Simulation summary

compound, symmetry, system, theory, remark, result, lab value
CaAg6Al6, "C2/m, no. 12", "neutral point defect V_Al (site 2 of 2), 26 atoms per supercell, pure elements as reference", PET-MAD-S 1.6 (machine-learned potential), -, energy of formation 0.62 eV, -
Pt3TaTeSe7, "Pm, no. 6", "sheet, 2-layer", DFT-LDA, doubtful, work function Φ 4.95 eV, -
Cs2Ga3 (101), "I4/mmm, no. 139", d_slab = 11.6 Å, r2SCAN+SOC, doubtful: it includes the strain energy of another functional's geometry, surface energy 0.15 J m-2, -
Sc4Co3Ga, "P4/mmm, no. 123", -, PBEsol+DMFT, -, calculated energy gap 0.00 eV, -
Ti5Cr, "Cmmm, no. 65", -, MACE-MPA-0 (machine-learned potential), -, V/N 16.0 Å^3/atom, -
AlIn2Si3C3N3, "P31m, no. 157", -, GGA-PBEsol, doubtful, hole conductivity effective mass (directional harmonic mean) 0.626 m_e, -
Au3SnSb2 (100), "I4/mmm, no. 139", d_slab = 4.0 Å, r2SCAN+SOC, doubtful: it includes the strain energy of another functional's geometry, surface energy 0.50 J m-2, -
beta-Al2TiO5, Cmcm, "Cd substituting for Al, 1 in 12", DFT-LDA, doubtful: it includes the strain energy of another functional's geometry, ΔE_sub 8.26 eV, -
2H beta-CuCNS, -, "point defect Bi_S, 1 out of 8", GGA-PBEsol, -, calculated largest energy gap near the Fermi level 1.055 eV; calculated HOMO-LUMO gap 0.000 eV, undoped CuCNS (P63mc): band gap = 3.6 eV
Ir, -, "(0001) film, about 13 Å thick, with Ru for the outermost Ir", WC, -, work function Φ 5.19 eV, -
Zr2Sn3S10, "P-3m1, no. 164", "neutral point defect V_Sn (site 2 of 2), 45 atoms per supercell", DD-RSH-CAM, -, calculated largest energy gap near the Fermi level 0.901 eV; calculated HOMO-LUMO gap 0.901 eV, -
AgCdInS3, "Cm, no. 8", -, GGA-PBEsol, -, V/N 24.2 Å^3/atom, -